Calculations on MoOTe (No. 129) with r2SCAN+rVV10 yield a density ρ of 7.62 g/cm3, an energy above the convex hull of competing phases of 372 meV/atom, a cohesive energy (E_coh) of 4.64 eV atom⁻¹ and a density of states at the Fermi level of 0.42 per eV per atom.

With r2SCAN+rVV10, we obtain for As₂O₃ (No. 43) a bulk modulus K of 18 GPa. Experiment gives As2O3 (P21/c) a bulk modulus of 21 GPa (synchrotron powder diffraction in helium to 30 GPa).

With r²SCAN, we obtain for MnNaO₄Tl (No. 164) a density ρ of 5.55 g/cm3, a cohesive energy (E_coh) of 4.01 eV atom⁻¹ and a density of states at the Fermi level of 0.46 per eV per atom.

With r²SCAN, we obtain for NaMn2AsO6 (R3) a magnetic moment per atom of 0.20 μB/atom.

Calculations on Li₄O₆RuTl (No. 5) with r²SCAN yield a volume per atom of 10.2 Å^3/atom.

With r²SCAN, we obtain for BeEu₂Ge₃ (No. 191) a G of 52.9 GPa and an elastic modulus of 125 GPa.

With r2SCAN+rVV10, we obtain for Na₃S₄Ta (No. 218) a magnetic moment per atom of 0.00 μB/atom.

With r2SCAN+rVV10, we obtain for Br₃CaTl (No. 62) a density ρ of 4.93 g/cm3, an energy above the convex hull of competing phases of 14 meV/atom and a cohesive energy (E_coh) of 3.57 eV atom⁻¹.

With r2SCAN+U, we obtain for O₄TiV (No. 26) a volume per atom of 15.9 Å^3/atom.

With r2SCAN+D4, we obtain for GeTe (No. 194) a density ρ of 6.25 g/cm3 and a density of states at the Fermi level of 0.01 per eV per atom. Experimentally, GeTe (R3m) has a density of 6.14 g/cm³.

With HSE, we obtain for BrOY (No. 129) a calculated bandgap of 5.64 eV.

With r²SCAN, we obtain for Fe₂NiRh₄Sn (No. 139) a max. atomic moment of 3.41 μ_B, a saturation magnetisation μ_0M_s of 1.04 T, an abs((N_↑ − N_↓)/(N_↑ + N_↓)) at EF of 70 % and a FM stabilisation energy against the most favourable competing order of 27 meV per magnetic atom.

With r²SCAN, we obtain for Ca₃NeO₄Tl₂ (No. 164) a volume per atom of 18.3 Å^3/atom.

Calculations on HMnO₂ (No. 8) with r2SCAN+rVV10 yield a volume per atom of 9.1 Å^3/atom. Experimentally, HMnO2 (Pnma) has a volume of 8.72 Å³/atom (diffraction).

Calculations on Ac₃S₃Sn (No. 5) with r2SCAN+rVV10 yield a magnetic moment per atom of 0.00 μB/atom.

With r²SCAN, we obtain for Cu₂H₃KO₁₀Se₂ (No. 12) a volume per atom of 11.4 Å^3/atom.